Simulation summary

PBE+D3(BJ) predicts that Sb4Se3Te3 (C2/m) (at 3 GPa) has a calculated VBM–CBM gap of 0.00 eV. In the lab, Sb2Se1.5Te1.5 (alloy) at ambient pressure shows an optical gap of 0.09 eV (optical properties).
GFN1-xTB (tight binding) predicts that SnSi₁₁ (Cm) (-0.75% axial strain in the [001] direction) has a calculated VBM–CBM gap of 0.39 eV.
revTPSS gives a nanosheet of ordered Hf₀.₅Ti₀.₅S₂ an E_vac − E_CBM of 5.64 eV.
PBEsol gives alpha-NaAlO2 (R-3m) (+1.2% biaxial strain in the (0001) plane) a calculated minimum direct band gap of 4.562 eV.
PBEsol predicts that Fe₃Zr₂Ge (P6₃/mmc) (spin-polarized, FM) has a near-Fermi-level density of states (DOS, window half-width ≈ 0.4 eV) of 0.666 states/eV per atom, an electron spin polarization in an energy window around EF of -7.73 % and a max. atomic spin moment ms of 1.666 Bohr magnetons.
PBEsol predicts that PtAg3Sn4 (P2/m) has a unit cell dimension a of 5.556 Å, a b-axis length of 4.252 Å, a cell parameter along the c axis of 7.358 Å, a mass density of 9.490 g/cc, a mean distance to the closest neighbouring atom of 2.753 Å and an interaxial angle β in the conventional cell of 90.04 °.
LDA gives VTa2NbO8 (Cmm2) (-1% biaxial strain in the (001) plane) a magnetization M of 0.25 μB per atom.
SevenNet-0 (machine-learned potential) gives NiPdGe₂ (Pmn2₁) (remark: without LO-TO splitting) a maximum zone-center phonon frequency (no LO-TO splitting) of 229 1/cm.
r2SCAN predicts that SnMg₂SiO₆ (R3) has an elastic stiffness constant C33 of 279.4 GPa, an elastic stiffness constant C44 of 85.60 GPa, a ν_VRH of 0.256, a longitudinal acoustic velocity (polycrystalline average) of 8.029 km/s, an aggregate shear-wave velocity VS of 4.601 km/s and a Debye temperature derived from elastic moduli of 707.7 K.
PBEsol predicts that W₂Zr₃Si₃ (P6₃/mcm) (strained +3.6% in shear between [11-20] and [1-100]) has a mean distance to the closest neighbouring atom of 2.652 Å, a smallest first-neighbour distance of silicon of 2.650 Å and a longest center-to-vertex distance in the Si coordination polyhedron of 3.075 Å.
LAK gives ZrHfY₂O₇ (Cm) a harmonic mean of the directional hole effective masses of 1.805 m₀.
PBEsol0 gives ordered Mg₀.₅Cd₀.₅Se (P3m1) a calculated VBM–CBM gap of 2.79 eV.
PET-OMat-S (machine-learned potential) predicts that Hf3RuN4 (R-3m) has a cell volume per atom of 11.1 Å³ per atom.
LDA predicts that 1T-PtSe₂ (P-3m1) has a cell volume per atom of 19.8 Å³ per atom. Experiment gives PtSe2 (P-3m1) a volume of 20.18 Å³/atom (diffraction).
PET-OMAD-S (machine-learned potential) predicts that AgW₃Ta (Cm) (+1% axial strain in the [001] direction) has a strain-induced change in total energy of 1.431 meV per atom and a tension-positive uniaxial stress of 2.869 GPa.
SevenNet-l3i5 (machine-learned potential) gives RuIrCo (P3m1) a bulk modulus B of 259 GPa.
MACE-MPA-0+D3(BJ) (machine-learned potential) gives Ti₃CaBa₂O₉ (Amm2) ((001)-plane biaxial strain: +0.75%) a cell volume per atom of 12.7 Å³ per atom.
CHGNet 0.3.0 (machine-learned potential) predicts that Al₂Ga₂N₃As (P3m1) (-1% axial strain in the [11-20] direction) has a strain-induced change in total energy of 0.450 meV per atom and a tension-positive uniaxial stress of -1.135 GPa.
PBEsol predicts that W₂ZnCdO₈ (P2) ((001)-plane biaxial strain: -1%) has a unit cell dimension a of 4.789 Å, a b-axis length of 5.784 Å, a cell parameter along the c axis of 5.048 Å, a mass density of 7.998 g/cc, a mean distance to the closest neighbouring atom of 1.894 Å and a smallest first-neighbour distance of oxygen of 1.798 Å.
PBE gives NbZr₂HfO₈ (P-4m2) a cell volume per atom of 11.3 Å³ per atom.
LDA predicts that SnSi₃C₂Ge₂ (Pm) (strained +1.2% in shear between [001] and [010]) (remark: doubtful: the k-mesh, or the interpolation on it, may be too coarse) has a near-Fermi-level density of states (DOS, window half-width ≈ 0.2 eV) of 0.229 states/eV per atom.
PBE+U predicts that Mn₂Cs₂Sb₂O₇ (Imm2) has a cell volume per atom of 23.1 Å³ per atom.
PBE gives TiRuTe (F-43m) a bulk modulus B of 146 GPa.
TPSS gives FeSi (P63/mmc) (started as wurtzite) (remark: doubtful: it includes the strain energy of another functional's geometry) a relative energy E_rel (reference: P213 structure) of 838.1 meV per atom.
r2SCAN+D4 gives body-centered cubic K a near-Fermi-level density of states (DOS, window half-width ≈ 0.2 eV) of 0.703 states/eV per atom, a mean Fermi speed of 8.890 10⁵ m/s, a shear modulus (VRH average) of 1.30 GPa, an E_Hill of 3.49 GPa, an elastic stiffness constant C11 of 4.15 GPa and an elastic stiffness constant C12 of 3.35 GPa. Experiment gives it a shear modulus of 1.3 GPa (bcc), a Young's modulus of 3.4 GPa, a C11 of 3.7 GPa (cubic, single crystal, 295 K) and a C12 of 3.3 GPa (single crystal).
PBE predicts that ordered W₀.₅Mo₀.₅O₃ (P2₁/m) (-3% axial strain in the [001] direction) has a cell volume per atom of 14.3 Å³ per atom.
r2SCAN gives a sheet of HfSeTe an ionisation energy of 5.02 eV.
PBE+D3(BJ) gives ordered Ti₀.₅Zr₀.₅S₂ (P-3m1) ((0001)-plane biaxial strain: -2.4%) a cell volume per atom of 19.0 Å³ per atom.
SevenNet-0 (machine-learned potential) gives FeCuZn4 (P6/mmm) a formation enthalpy of 0.03 eV per atom.
PBEsol predicts that a nanosheet of WNbS₄ (uniaxial strain εyy = +2%, y in-plane and ⊥ shortest lattice vector) has a calculated VBM–CBM gap of 0.00 eV.
PBEsol gives W₃V₂C₂N₃ (Pm) ((001)-plane biaxial strain: +3%) a near-Fermi-level density of states (DOS, window half-width ≈ 0.2 eV) of 0.228 states/eV per atom.
PBEsol gives scheelite-type HfGeO₄ ((001)-plane biaxial strain: -1.5%) a cell volume per atom of 10.0 Å³ per atom. Experiment gives unstrained HfGeO4 (I41/a) a volume of 10.34 Å³/atom (diffraction).